Simulation summary

Ca4N2ClI [R-3m, No. 166]
functional: PET-OMat-S (machine-learned potential)
elastic constant C44: 29.58 GPa
Poisson's ratio (Hill average): 0.221
longitudinal speed of sound in a polycrystal: 5.457 km/s
transverse speed of sound in a polycrystal: 3.267 km/s
elastic Debye temperature: 388.5 K

Bi2Br4ICl [Cm, No. 8]
functional: rVV10
electron effective mass: 0.61 m_e

SrCaSn2TeS3 [Pm]
functional: r2SCAN
remark: doubtful
electron effective mass: 0.66 m_e

Ca2TeF2 [I4/mmm]
functional: PET-MAD-S 1.6 (machine-learned potential)
lowest optical phonon at the zone centre (negative if imaginary): 94.98 cm⁻¹
mean lattice thermal conductivity at 300 K: 5.897 W/(m K)
lattice thermal conductivity across the c axis at 300 K: 6.807 W/(m K)
lattice thermal conductivity along the c axis at 300 K: 4.079 W/(m K)
mean lattice thermal conductivity at 300 K with a single isotope of each element: 5.998 W/(m K)

Ti3C [R-3c, No. 167]
functional: r2SCAN
volume: 14.4 Å³/atom

BeZnTeSe [Pmc2_1, No. 26]
functional: MN12-L
theoretical band gap: 1.85 eV

Rh2Cu3 [I4/mmm]
functional: PBEsol
lowest optical phonon at the zone centre (negative if imaginary): 96.79 cm⁻¹

Pb2Cd2S3Te [Pm], +4.5% uniaxial strain along [010]
functional: r2SCAN
energy relative to the unstrained cell: 6.237 meV/atom
uniaxial stress, positive in tension: 1.434 GPa

Hf8Pd [I4/mmm, No. 139]
functional: MACE-MPA-0 (machine-learned potential)
bulk modulus: 115 GPa

Zr2N2O [I4/mmm, No. 139]
functional: r2SCAN
remark: doubtful
electron effective mass: 0.37 m_e

Sc5InN6 [P2/m, No. 10]
functional: AM05
remark: doubtful: it includes the strain energy of another functional's geometry
formation energy: -1.57 eV/atom

MgAgAl [Imma, No. 74]
functional: PBEsol
density of states within about 0.4 eV of the Fermi level: 0.272 states/eV per atom
highest zone-centre vibration of the computed cell: 405.0 cm⁻¹

B5N3PAs [Imm2, No. 44], at 6 gigapascals
functional: evGW0@r2SCAN
theoretical band gap: 1.29 eV

Ga5AlP6 [P3m1, No. 156]
functional: PBEsol
volume: 20.2 Å³/atom

Nb6CN5 [P-31m, No. 162]
functional: rSCAN
volume: 10.7 Å³/atom

Sr2SiO4 [Fddd, No. 70]
functional: r2SCAN+D3(BJ)-ATM
formation energy: -3.29 eV/atom
experiment: Sr2SiO4 (phase not stated): formation enthalpy = -2304.5 kJ/mol (298 K)

LiCdP [P63mc]
functional: r2SCAN
hole mass (harmonic mean over directions): 0.223 m_e

SrNbNO2 [I4cm], -1% uniaxial strain along [110]
functional: r2SCAN0
theoretical smallest direct gap: 4.063 eV
energy relative to the unstrained cell: 1.096 meV/atom
uniaxial stress, positive in tension: -2.629 GPa
experiment: unstrained SrNbNO2 (alloy, I4/mcm): band gap = 1.9 eV (optical absorption edge)

CaZnGa2Al [I-4m2, No. 119], (001) in-plane biaxial strain of +1.5%
functional: r2SCAN
lattice constant a: 4.221 Å
lattice constant c: 10.97 Å
density: 4.620 g/cm³
mean distance to the nearest neighbour: 2.671 Å
shortest distance from Zn to its first shell of neighbours: 2.594 Å
longest distance from Zn to its first shell of neighbours: 2.594 Å

KH2N [Cm]
functional: HSE06
theoretical band gap: 3.32 eV

BeMg3SeTe2S [Cm, No. 8]
functional: r2SCAN+D3(BJ)
theoretical band gap: 2.02 eV

Ba3GeSe5 [I4/mcm]
functional: PBEsol
hole mass (harmonic mean over directions): 0.527 m_e
shear modulus (Hill average): 20.98 GPa
Young's modulus (Hill average): 52.88 GPa
elastic constant C11: 53.29 GPa
elastic constant C12: 22.43 GPa

InGaP2 [P3m1, No. 156], at 1.5 gigapascals
functional: OFR2
volume: 22.2 Å³/atom

Ca2NCl [R-3m]
functional: HSE06
remark: doubtful: it includes the strain energy of another functional's geometry
formation energy: -1.62 eV/atom